crystal, symmetry, case, method, remark, result, lab value
tetragonal WMnIrRh, I-4m2, -, DFT (r2SCAN), not the ground state, energy of formation -0.27 eV/atom, -
orthorhombic Cs2Cu2Cl2IBr, Amm2, +1.5% strain applied along the [001] axis, hybrid DFT (HSE06), -, longest distance from Cs to its first shell of neighbours 3.520 Å; mean transverse strain -0.504 %, -
monoclinic SiS2F5, C2/m, lattice parameters set to SiSe2F5 values, HSE06+D3(BJ), -, calculated band gap 0.00 eV, -
PdAg7, Fm-3m, on the lattice of PdZn7, SG4, -, density of states within about 0.2 eV of the Fermi level 0.237 states/eV per atom, -
chalcopyrite CdGeAs2, -, -, hybrid DFT (HSE06), -, calculated band gap 0.43 eV, band gap 0.57 eV
rhombohedral Zr2PtNiGe2, R3m, -, DFT (r2SCAN), -, hole mass (harmonic mean over directions) 0.614 m_e, -
monoclinic InAl4P5, Cm, -, DFT (PBEsol), doubtful, mean electron mass 0.34 m_e, -
monoclinic K2ScSbTe3S, Pm, -, DFT (r2SCAN), doubtful, mean electron mass 0.37 m_e, -
Zr2NiAl8, P4/mmm, -, hybrid DFT (HSE06), -, lowest optical phonon at the zone centre (negative if imaginary) 116.3 cm⁻¹, -
tetragonal HfPtNiSi2, I-4m2, -, rVV10, -, volume 15.2 Å³/atom, -
monoclinic InGaAlSb3, Cc, -, DFT (r2SCAN), -, volume 31.0 Å³/atom, -
Cs2LiOCl, P4/mmm, -, MS0, -, volume 27.7 Å³/atom, -
cubic Nb2VMo, Fm-3m, -, hybrid DFT (HSE06), -, calculated band gap 0.00 eV, -
monoclinic PbCd5Se6, C2/m, -, r2SCAN+rVV10, doubtful: the gap is so narrow that the bands may be inverted, mean electron mass 0.22 m_e, -
orthorhombic InGaAl3As5, Imm2, -, DFT (PBEsol), without LO-TO splitting, top optical phonon 375 cm-1, -
monoclinic La2S2Po, C2/m, -, DFT (PBEsol), -, static permittivity 16.1, -